Simulation summary

crystal; symmetry; system; measured; method; remark; result
ScLaOS2; P4/nmm; -; -; MS0; -; atomic volume 20.5 A^3/atom
AlGd3O; P-4m2; -; -; DFT (PBEsol); -; "lattice parameter a 4.726 Å; unit-cell edge length c 4.728 Å; density 8.094 g cm⁻³; average nearest-neighbour interatomic distance 2.558 Å; minimum first-shell distance around Al 3.338 Å; longest Al bond length in the first coordination shell 3.348 Å"
SnTiTeS3; -; nanosheet, on the lattice of ZrSnTeS3; -; TASK; doubtful; WF 5.83 eV
lithium potassium molybdate; I-4; -; -; PET-OMAD-S (machine-learned potential); -; "c11 33.13 GPa; c12 24.24 GPa; c13 23.78 GPa; c33 27.99 GPa; c44 -0.49 GPa"
Mg3HgZnS5; R3m; +1.5% biaxial strain in the (11-20) plane; -; DFT (PBEsol); -; "elastic strain energy 2.944 meV/atom; half-trace of the in-plane stress tensor (compression negative) 1.461 GPa"
B-gadolinium oxide; -; -; optical gap = 5.1 eV (roughly, at an unstated temperature, by electron energy-loss spectroscopy, on a thinned polycrystal); HSE06 hybrid DFT; -; calculated Eg 5.16 eV
OsS2Br12; C2/m; at 0.5 GPa; -; r2SCAN+rVV10; -; maximum site-projected spin moment 1.291 μB
FeCaSrGeO6; F-43m; on the lattice of SrCaFeSnO6; -; DFT (PBEsol); -; "near-Fermi-level density of states (DOS, window half-width ≈ 0.2 eV) 0.192 states/eV per atom; electron spin polarization in an energy window around EF 74.44 %; maximum site-projected spin moment 3.193 μB"
PdCoIr2Si2; P3m1; -3% biaxial strain in the (0001) plane; -; HSEsol; -; magnetic moment 0.29 Bohr magnetons per atom
Rh6MnTa; P4/mmm; -; -; SevenNet-l3i5 (machine-learned potential); -; formation enthalpy -0.38 eV/atom
Mg3Hg2S4Se; R3m; +4.5% shear strain between [11-20] and [0001]; -; HSE12; -; calculated smallest valence-to-conduction band gap at the same k-point 1.798 eV
ordered SnS0.2Se1.8; P3m1; -; -; HLE17; -; reciprocal of the direction-averaged inverse hole effective mass 0.782 mₑ
PbAu2Sb; P4/mmm; on the lattice of Au2SnSb; -; r2SCAN meta-GGA; -; calculated Eg 0.00 eV
HgIr7; Fm-3m; -; -; PET-OMAD-S (machine-learned potential); -; formation enthalpy 0.24 eV/atom
MnTi4Se8; R-3m; -; -; vdW-DF-cx; doubtful: it includes the strain energy of another functional's geometry; formation enthalpy -1.07 eV/atom
InGa5Al2As8; C2; at 1.5 GPa; -; r2SCAN meta-GGA; -; reciprocal of the direction-averaged inverse hole effective mass 0.168 mₑ
NiPt2Si3; R3m; -; -; HSE06 hybrid DFT; -; formation enthalpy -0.50 eV/atom
Bi3SbS2Te4; R3m; -3.6% biaxial strain in the (0001) plane; -; HSE06+D3; -; "calculated smallest valence-to-conduction band gap at the same k-point 1.321 eV; elastic strain energy 22.77 meV/atom; half-trace of the in-plane stress tensor (compression negative) -3.385 GPa"
In2Ni2Sr; C2/m; -; -; DFT (PBEsol); -; "near-Fermi-level density of states (DOS, window half-width ≈ 0.2 eV) 0.653 states/eV per atom; G_VRH 28.93 GPa; Young's modulus E in the Hill approximation 75.47 GPa; Poisson's ratio (Voigt–Reuss–Hill average) 0.304; vL (polycrystal) 3.844 km s⁻¹; transverse sound velocity vt of the polycrystalline aggregate 2.039 km s⁻¹"
Ga7N3P3As; Imm2; -; -; PET-OMAD-S (machine-learned potential); -; formation enthalpy -0.28 eV/atom
YBiO2Se; Cmcm; +2.4% biaxial strain in the (100) plane, other dimensions held; -; HSE06 hybrid DFT; -; "average nearest-neighbour interatomic distance 2.480 Å; minimum first-shell distance around O 2.265 Å; longest O bond length in the first coordination shell 2.291 Å"
GaBN2; P3m1; +2% biaxial strain in the (0001) plane, other dimensions held; -; WC; -; reciprocal of the direction-averaged inverse hole effective mass 0.674 mₑ
GaRh2Mn; Fm-3m; spins up-up-down-down; -; DFT (PBEsol); -; magnetic moment 0.00 Bohr magnetons per atom
Sr5SSe4; Immm; -; -; DFT (PBEsol); -; formation enthalpy -2.10 eV/atom